First-principles data

BiPd (Cmc21), -0.5% biaxial strain in the (001) plane; PBE; mean atomic volume 21.9 Å³/atom [experiment: unstrained BiPd (Cmc21): volume 20.90 Å³/atom (diffraction)]
BNiSi2Ti5 (Amm2, No. 38); PBEsol; mean atomic volume 13.5 Å³/atom
Mg8S7Se (P3m1); SevenNet-l3i5 (machine-learned potential); mean atomic volume 23.6 Å³/atom
Al4Se3S (P3m1); PBE+D3(BJ); mean atomic volume 23.7 Å³/atom
cubic barium titanium oxide (Pm-3m, No. 221); AM05; mean atomic volume 12.7 Å³/atom [experiment: volume 12.86 Å³/atom (diffraction)]
Hf3W3Zn4 (Amm2); PBE; mean atomic volume 16.8 Å³/atom
TiO2 (Fd-3m); r²SCAN; mean atomic volume 12.2 Å³/atom [experiment: TiO2 (P42/mnm): volume 10.39 Å³/atom (300 K, diffraction)]
Ta3Al5 (Pmmm), +1% biaxial strain in the (001) plane; PET-OMat-S (machine-learned potential); mean atomic volume 16.6 Å³/atom
Cd5HgTe6 (C2/m), at 2 GPa; PBE; mean atomic volume 28.3 Å³/atom
cobalt monoaluminide (P-6m2, No. 187); PBEsol; mean atomic volume 12.0 Å³/atom
antimony(III) sulfide (R-3m, No. 166); PBE+D3; mean atomic volume 24.5 Å³/atom [experiment: Sb2S3 (Pnma): volume 24.30 Å³/atom (diffraction)]
arsenic(II) sulfide (Fm-3m, No. 225); PBEsol; mean atomic volume 18.8 Å³/atom [experiment: AsS (P21/c): volume 24.99 Å³/atom (293 K, diffraction)]
HgSeTe2Zn2 (P3m1, No. 156); PET-OMat-S (machine-learned potential); mean atomic volume 29.9 Å³/atom
GaAlNAs (P3m1), -2.4% biaxial strain in the (0001) plane; PBEsol; mean atomic volume 15.9 Å³/atom
HgPbSeTe (R3m, No. 160); PET-OMAD-S (machine-learned potential); mean atomic volume 27.6 Å³/atom
AsTaF8 (Cmmm); PET-OMat-S+D3(BJ) (machine-learned potential); mean atomic volume 15.2 Å³/atom
GaN2Sc (I41/amd, No. 141); MACE-MPA-0 (machine-learned potential); mean atomic volume 10.7 Å³/atom
CuOSY (Pmm2, No. 25), at p = 5 GPa; AM05+U; mean atomic volume 15.9 Å³/atom
InN4Sc3 (I4/mmm, No. 139); r²SCAN; mean atomic volume 11.7 Å³/atom
Si4TiW2Zr (Pm, No. 6); PBE; mean atomic volume 15.2 Å³/atom
Cu3Au3Sn2 (P-6m2), -0.8% biaxial strain in the (10-10) plane; PBEsol; mean atomic volume 16.6 Å³/atom
Ge2InNbO6 (Amm2, No. 38); PBE; mean atomic volume 14.8 Å³/atom
CdO3Zn2 (Imm2, No. 44), (100) in-plane biaxial strain of -0.75%; PBE; mean atomic volume 13.7 Å³/atom
PbS4Sn (I-4, No. 82); LDA; mean atomic volume 25.7 Å³/atom